Simulation summary

Crystal & Symmetry & System & Theory & Remark & Result & measured \\
\hline
CuSnBiSb & Pm & - & LDA & doubtful: it includes the strain energy of another functional's geometry & heat of formation 0.30 eV atom⁻¹ & - \\
monoclinic ordered Rb₁.₅Na₀.₅AuP & Pm & - & PET-MAD-S 1.6 (machine-learned potential) & without LO-TO splitting & maximum zone-center phonon frequency (no LO-TO splitting) 306 cm^-1 & - \\
trigonal In₄NPBi₂ & P3m1 & - & WC & - & density of states within about 0.2 eV of the Fermi energy 0.404 states/eV per atom & - \\
monoclinic Ti₄Mo₃ & Cm & at 5 GPa & HSE & - & computed VBM–CBM gap 0.00 eV & - \\
OsBi6O12 & R-3 & - & CHGNet 0.3.0 (machine-learned potential) & - & lowest q = 0 optical phonon frequency ν_opt (minus sign if imaginary) 56.85 cm^-1 & - \\
Sn3Si2GeN8 & Cm & at 5 GPa & HSE & - & computed VBM–CBM gap 2.54 eV & - \\
cubic ordered Zr₀.₇₅Ti₀.₂₅O₂ & P4̄3m & at 7.5 GPa & r²SCAN & doubtful & electron band mass 1.99 m₀ & - \\
tetragonal V₅S₄ & I4/m & +1.2% biaxial strain in the (100) plane & r²SCAN & - & volume per atom 14.2 Å3/atom & unstrained V5S4 (I4/m): volume 14.47 Å³/atom (diffraction) \\